First-principles data

When HfNb₄C₅ [R3̄m] is calculated with PET-OMat-S (machine-learned potential) (remark: without LO-TO splitting), the highest Γ-point phonon frequency is 636 cm^-1.

When ordered Ge₀.₂₅Si₀.₇₅ [P2/m] (uniaxial strain ∥ [100]: +1%, transverse dimensions constant) is calculated with PET-OMAD-S (machine-learned potential) (remark: without LO-TO splitting), the highest Γ-point phonon frequency is 483 cm^-1. When Ge0.25Si0.75 (diamond-type random alloy, Fd-3m) is measured, the highest zone-centre phonon is 502 cm⁻¹ (film, 300 K, Raman scattering).

When ordered InP₀.₅As₀.₅ [P4̄m2] ((110)-plane biaxial strain: -1%) is calculated with DFT (PBE) (remark: without LO-TO splitting), the highest Γ-point phonon frequency is 284 cm^-1.

We ran PET-OMat-S (machine-learned potential) on Mg3Zn2Cd3Te8 [Pm] (remark: without LO-TO splitting) and found that its highest Γ-point phonon frequency is 262 cm^-1.

When Na2Al2SiPb [P4mm] is calculated with PET-OMat-S (machine-learned potential) (remark: without LO-TO splitting), the highest Γ-point phonon frequency is 309 cm^-1.

When rock-salt YAs [Fm-3m] is calculated with DFT (PBEsol) (remark: without LO-TO splitting), the highest Γ-point phonon frequency is 187 cm^-1.

When BeCdZnSe₃ [P3m1] is calculated with MACE-MPA-0 (machine-learned potential) (remark: without LO-TO splitting), the highest Γ-point phonon frequency is 510 cm^-1.

We ran revPBE+D3 on ordered Mg₀.₅Zn₀.₅O [Pmn2₁] (remark: without LO-TO splitting) and found that its highest Γ-point phonon frequency is 534 cm^-1.

When GeZr₂O₆ [C222] is calculated with DFT (PBE) (remark: without LO-TO splitting), the highest Γ-point phonon frequency is 935 cm^-1.

We ran DFT-LDA on Ga₂AlAs₃ [P3m1] (lattice fixed to that of In₂AlAs₃) (remark: without LO-TO splitting) and found that its highest Γ-point phonon frequency is 313 cm^-1.

When Na₂CdSn [P6₃/mmc] is calculated with DFT (PBEsol) (remark: without LO-TO splitting), the highest Γ-point phonon frequency is 173 cm^-1.

When NiAs-type titanium arsenide ((0001)-plane biaxial strain: +0.8%) is calculated with PET-MAD-S 1.6 (machine-learned potential) (remark: without LO-TO splitting), the highest Γ-point phonon frequency is 257 cm^-1.

When In₄AlN₂As₃ [C2] is calculated with DFT (PBEsol) (remark: without LO-TO splitting), the highest Γ-point phonon frequency is 624 cm^-1.

We ran DFT (PBE) on ε-FeSi [P213] (at 6 GPa) (remark: without LO-TO splitting) and found that its highest Γ-point phonon frequency is 484 cm^-1. Measurements on FeSi (cubic B20, P213) at ambient pressure find a highest zone-centre phonon of 454 cm⁻¹ (single crystal, 4 K, far-infrared reflectivity).

When Li2YInO4 [I-4m2] is calculated with DFT (PBEsol) (remark: without LO-TO splitting), the highest Γ-point phonon frequency is 517 cm^-1.

We ran MACE-MPA-0 (machine-learned potential) on AlNbO₄ (aluminium niobate) [P4̄m2] (remark: without LO-TO splitting) and found that its highest Γ-point phonon frequency is 690 cm^-1.